DFT results

Task: estimate the DFT-HSE06 result for a freestanding sheet of TiHfS$_4$ (under an in-plane biaxial strain of +1%).
Answer: IP 6.7 eV

Q: What does LDA (VWN) give for Pt2Si (space group P-62m)?
A: The DOS near E$_F$ (about ±0.2 eV) is 0.206 states/eV per atom.

Q: What does DFT-PBEsol give for monoclinic MgCaOS (space group #6) (Pm ordering, 67% unlike pairs) (remark: doubtful: the cells may differ in a second way, such as a distortion that only some of them made, so their differences needn't come from the stated change)?
A: The ΔE vs. R3m order is -4.076 meV per atom.

Task: estimate the DFT-PBE result for tetragonal Sb$_2$S$_2$Te (space group #139) (at 4.5 GPa).
Answer: atomic volume 24 Å³/atom

Q: What does DFT-r2SCAN give for InS (space group Pnnm) (+3% shear strain between [100] and [001])?
A: The calculated electronic band gap is 1.8 eV.
Experimentally, unstrained InS (β, orthorhombic, Pnnm) has a band gap of 2.07 eV (indirect).

Task: estimate the GW (G0W0@LDA) result for 3C-SiC (space group F-43m) (+2% uniaxial strain along [001]).
Answer: calculated minimum direct band gap 5.671 eV
When unstrained SiC (3C, F-43m) is measured, the smallest direct gap is 6.0 eV (298 K).

Q: What does DFT (LDA) give for trigonal Ti$_2$ZrSSe$_5$ (space group #156) (remark: doubtful: it includes the strain energy of another functional's geometry)?
A: The ΔH$_f$ is -1.3 eV atom⁻¹.

Task: estimate the DFT-r2SCAN result for monoclinic cadmium metastannate (space group #8).
Answer: atomic volume 13 Å³/atom

Task: estimate the DFT-PBEsol result for cubic aluminum phosphide (space group #216) (lattice parameters set to AlAs values).
Answer: static ε$_r$ 11
In the lab, unstrained AlP (F-43m) shows a static permittivity of 9.8 (300 K).

Task: estimate the DFT-r2SCAN result for cubic AlOsBa$_2$S$_6$ (space group #225).
Answer: ΔH$_f$ -1.2 eV atom⁻¹

Task: estimate the DFT-PBEsol result for monoclinic NiPt$_5$Ge$_2$Si$_2$ (space group #8) (-3% (001) biaxial strain) (remark: doubtful: it includes the strain energy of another functional's geometry).
Answer: strain energy 35.44 meV per atom

Task: estimate the DFT-PBEsol result for a freestanding sheet of SnSSe (under an in-plane biaxial strain of +1.6%) (remark: doubtful).
Answer: IP 6.5 eV

Task: estimate the DFT-PBEsol result for hexagonal MoHfP (space group #189).
Answer: atomic volume 15 Å³/atom

Q: What does DFT-PBEsol give for rhombohedral AgNi (space group #166) (remark: doubtful)?
A: The DOS near E$_F$ (about ±0.2 eV) is 1.020 states/eV per atom.

Task: estimate the DFT-PBEsol result for wurtzite magnesium telluride (+1.2% (0001) biaxial strain).
Answer: atomic volume 34 Å³/atom
In the lab, unstrained MgTe (P63mc) shows a volume of 33.00 Å³/atom (diffraction).

Q: What does PET-MAD-S 1.6 (machine-learned potential) give for cubic Hf$_2$SrBaO$_6$ (space group #225)?
A: The atomic volume is 14 Å³/atom.

Q: What does GW (G0W0@PBE) give for anatase-type ZrO2 (space group I41/amd)?
A: The calculated minimum direct band gap is 5.889 eV.
Experimentally, ZrO2 (monoclinic, P21/c) has a smallest direct gap of 5.3 eV (electron energy loss spectroscopy).

Task: estimate the DFT-PBEsol result for monoclinic AgLiCSe$_3$ (space group #9).
Answer: unit cell dimension a 10.81 Å, b lattice parameter 6.335 Å, c 7.867 Å, mass density 4.886 g/cm³, mean nearest-neighbour distance 2.101 Å and β (conventional cell) 113.4 deg

Task: estimate the DFT-PBE result for Ti3VSi4 (space group Pmmm) (+1.2% uniaxial strain along [100]).
Answer: DOS near E$_F$ (about ±0.2 eV) 0.637 states/eV per atom

Task: estimate the DFT-r2SCAN result for orthorhombic WVTaN$_3$ (space group #38).
Answer: unit cell dimension a 2.808 Å, b lattice parameter 2.863 Å, c 14.80 Å, mass density 12.78 g/cm³, mean nearest-neighbour distance 2.151 Å and shortest bond length from Ta to its first coordination sphere 2.158 Å

Task: estimate the DFT-PBEsol result for alpha-cristobalite silica (space group #96).
Answer: ΔH$_f$ -2.9 eV atom⁻¹
In experiments on it, the formation enthalpy is -907.8 kJ/mol, or -3.136 eV/atom (alpha cristobalite, 298 K).

Task: estimate the DFT (LDA) result for monoclinic Al$_4$Pt (space group #12) (at 10 GPa).
Answer: DOS near E$_F$ (about ±0.2 eV) 0.303 states/eV per atom

Task: estimate the DFT-r2SCAN result for monoclinic NbTa$_3$N$_4$O$_4$ (space group #8).
Answer: atomic volume 14 Å³/atom

Task: estimate the HSE06@PBE result for tetragonal Hf$_2$LaRbO$_6$ (space group #123).
Answer: calculated minimum direct band gap 5.382 eV